At the r2SCAN+U level, RbCrV₂O₇ (space group P2/c) (remark: the magnetic order is undecided) shows a largest atomic moment of 2.38 μB, a magnetisation of 0.25 T and a lead of parallel spins over the best other order of 0.0 meV per magnetic atom. According to HSE06, Sr₂Ge (space group Fm-3m) has a volume of 37.5 Å³ per atom. When Sr2Ge (Pnma) is measured, the volume is 33.67 Å³/atom (diffraction). At the r2SCAN+U level, double perovskite NiMnIn₂O₆ shows a net moment of 0.50 μB per atom. According to HSE06, double perovskite Sr₂ZnWO₆ (space group P2₁/c) has a calculated least direct gap of 4.78 eV. According to DD-r2SCANH with spin-orbit coupling, cubic perovskite SrSnO₃ has a calculated band gap of 4.49 eV. Experiment gives SrSnO3 (orthorhombic, Pnma) an optical gap of 3.88 eV (powder, UV-Vis reflectance). According to HSE06, La2SnSe (space group I41/amd) has a calculated band gap of 0.00 eV. At the r2SCAN+rVV10 level, Sb₃Te₂ (space group R-3m) shows a density of 6.76 g/cm³, an energy above competing phases of 96 meV/atom, a cohesive energy of 2.67 eV/atom and a states at Fermi level of 0.64 per eV per atom. According to HSEsol, MgHgS₂ (space group I-42d) has a net moment of 0.00 μB per atom.